When TaSe (R-3m) is calculated with r2SCAN+rVV10, the computed E$_{gap}$ is 0.00 eV.
We ran DD-r2SCANH with spin-orbit coupling on Sr3CaO4 (Pm-3m) and found that its computed E$_{gap}$ is 6.20 eV.
When monoclinic Y$_2$O$_2$(O$_2$) (C2/m) is calculated with DFT-HSE06, the computed E$_{gap}$ is 5.80 eV.
We ran DFT-HSE06 on rhombohedral LuGa(BO$_3$)$_2$ (R$\bar{3}$) and found that its computed E$_{gap}$ is 6.88 eV.
When triclinic Ca$_3$Al$_3$N$_5$ (P$\bar{1}$) is calculated with DD-RSH-CAM, the computed E$_{gap}$ is 4.37 eV.
We ran DD-r2SCANH with spin-orbit coupling on monoclinic Na$_2$SnSe$_3$ (P2$_1$/c) and found that its computed E$_{gap}$ is 2.84 eV.
We ran DFT-r2SCAN on monoclinic UZr$_2$N$_3$ (C2/m) and found that its computed E$_{gap}$ is 0.00 eV.
When orthorhombic Cu$_2$SiSe$_2$S (Cmc2$_1$) is calculated with r2SCANh, the computed E$_{gap}$ is 1.85 eV.
We ran DFT-HSE06 on tetragonal AuI (P4$_2$/ncm) and found that its computed E$_{gap}$ is 2.20 eV.
We ran r2SCAN+rVV10 on orthorhombic MgHg$_2$Se$_2$S (Cmc2$_1$) and found that its computed E$_{gap}$ is 0.76 eV.
When RbMgAsO4·6H2O (Pmn21) is calculated with HSE06+D3, the computed E$_{gap}$ is 6.34 eV.
When orthorhombic AgBiGeTe$_3$ (Imm2) is calculated with HSE06 with spin-orbit coupling, the computed E$_{gap}$ is 0.00 eV.
We ran r2SCANh on tetragonal ordered Bi$_4$Ge$_{2.5}$Si$_{0.5}$O$_{12}$ (I$\bar{4}$) and found that its computed E$_{gap}$ is 4.96 eV.
We ran GW (G0W0@r2SCAN) on orthorhombic Ba$_2$In$_2$O$_5$ (start: r²SCAN) and found that its computed E$_{gap}$ is 2.57 eV. Experimentally, Ba2In2O5 (Ima2) has an optical gap of 2.94 eV (at an unstated temperature, by diffuse reflectance spectroscopy, on a polycrystal).
When tetragonal KNaSmNbO$_5$ (P4/nmm) is calculated with DFT-HSE06 (remark: 4f levels left out), the computed E$_{gap}$ is 4.96 eV.
When Bi2Sn2O7 (Cc) is calculated with DFT-HSE06, the computed E$_{gap}$ is 3.75 eV. Experiment gives Bi2Sn2O7 (phase not stated) an optical gap of 2.79 eV (powder, direct-transition Tauc plot, UV-vis diffuse reflectance).
We ran r2SCANh on orthorhombic AgAuSe (Cmcm) and found that its computed E$_{gap}$ is 1.24 eV.
We ran DFT-HSE06 on tetragonal SrAl$_2$Te$_4$ (I422) and found that its computed E$_{gap}$ is 2.22 eV.
When rhombohedral LuGa$_{15}$As$_{12}$P$_4$ (R3m) is calculated with r2SCANh, the computed E$_{gap}$ is 1.80 eV.
We ran DFT-HSE06 on Pb3O2Br2 (C2/m) and found that its computed E$_{gap}$ is 2.34 eV.
We ran DFT-PBEsol on Ti3Cr2Ge3 (P63/mcm) and found that its computed E$_{gap}$ is 0.00 eV.
We ran DFT-HSE06 on orthorhombic BaMg$_2$S$_3$ (Immm) and found that its computed E$_{gap}$ is 2.91 eV.
When Zn2Sn2Sb3As (C2) is calculated with HSE06 with spin-orbit coupling, the computed E$_{gap}$ is 0.28 eV.
When YTe3 (Cmcm) is calculated with rev-vdW-DF2, the computed E$_{gap}$ is 0.00 eV.